Simulation summary

DFT-PBEsol gives CaAlGaTe<sub>4</sub> in Ama2 a volume of 30 Å^3/atom.
DFT (LDA) predicts that NaNCO in R3m (under an applied pressure of 2.5 GPa) has a m<sub>e</sub>* of 0.63 m0.
TM predicts that Y<sub>2</sub>MnCo<sub>2</sub> in Immm has a calculated bandgap energy of 0.0 eV.
PET-OMat-S (machine-learned potential) predicts that FeIn<sub>3</sub> in P4<sub>2</sub>/mnm has a volume of 21 Å^3/atom.
Experimentally, unstrained Fe3Ge (Pm-3m) has an ordered moment of 2.2 μB (for Fe, magnetization and Mossbauer spectroscopy). BEEF-vdW predicts that L12 Fe<sub>3</sub>Ge (under uniaxial strain of -2% in the [111] direction) has an electronic density of states near the Fermi level (within about 0.2 eV) of 0.795 states/eV per atom, an average Fermi velocity of 2.605 10⁵ m/s, a spin polarization ratio near the Fermi energy of -40.75 %, a largest local magnetic moment (spin contribution) of 2.228 Bohr magnetons, an E<sub>strain</sub> of 4.119 meV per atom and a uniaxial stress σ (positive in tension) of -5.449 GPa.
WC predicts that Cs<sub>2</sub>SeF<sub>2</sub>Cl<sub>4</sub> in I4/mmm has a frequency of the lowest Γ-point optical mode (negative values denote imaginary frequencies) of -27.81 1/cm.
DFT (LDA) gives scandium aluminate in P2<sub>1</sub>/m (+1.5% biaxial strain parallel to (100)) an E<sub>strain</sub> of 3.959 meV per atom and an average in-plane stress (tensile positive) of 3.671 GPa.
Experiment gives NiAl (Pm-3m) a density of 5.9 g/cm³ (298 K). DFT (r2SCAN) predicts that NiAl in P213 has a crystallographic density D<sub>x</sub> of 5.931 g/cm^3, a ⟨d<sub>NN</sub>⟩ of 2.389 Å, a unit cell dimension a of 4.578 Å and an average distance from the Ni site to its 7 nearest neighbors of 2.453 Å.
MVS gives ZnSb<sub>2</sub> in Immm an electronic density of states near the Fermi level (within about 0.2 eV) of 0.492 states/eV per atom.
hybrid DFT (HSE06) predicts that Ba2AuCuP2 in P-6m2 has a frequency of the lowest Γ-point optical mode (negative values denote imaginary frequencies) of 67.37 1/cm.
DFT (r2SCAN) gives rhombohedral perovskite potassium niobate (+1.5% strain along [1-100], no Poisson relaxation) an E<sub>strain</sub> of 2.032 meV per atom and a uniaxial stress σ (positive in tension) of 3.270 GPa.
MACE-MPA-0 (machine-learned potential) gives Cs<sub>3</sub>Au<sub>3</sub>P<sub>2</sub> in R-3m a volume of 36 Å^3/atom.
DFT-PBEsol predicts that Mg<sub>2</sub>NiPd<sub>3</sub>Al<sub>2</sub> in I4mm has an electronic density of states near the Fermi level (within about 0.4 eV) of 0.402 states/eV per atom, a G<sub>VRH</sub> of 42.28 GPa, an E<sub>VRH</sub> of 113.9 GPa, a maximum zone-centre phonon frequency ω<sub>max</sub> of the modelled cell of 325.4 1/cm, a formation energy referenced to the P4/mmm phases of MgNi<sub>2</sub>Al and MgPd<sub>2</sub>Al of 11.27 meV per atom and a ν<sub>VRH</sub> of 0.347.
r2SCANh predicts that Li<sub>2</sub>Zn<sub>2</sub>AsP in Cm (under uniaxial strain of +2.4% in the [100] direction) has a calculated bandgap energy of 1.9 eV.
MACE-MPA-0 (machine-learned potential) predicts that BaCa<sub>3</sub>Te<sub>4</sub> in Pm-3m has an E<sub>f</sub> of -1.6 eV atom⁻¹.
DFT-PBEsol predicts that BaSrAu in P2/m has an electronic density of states near the Fermi level (within about 0.4 eV) of 0.813 states/eV per atom and a maximum zone-centre phonon frequency ω<sub>max</sub> of the modelled cell of 109.6 1/cm.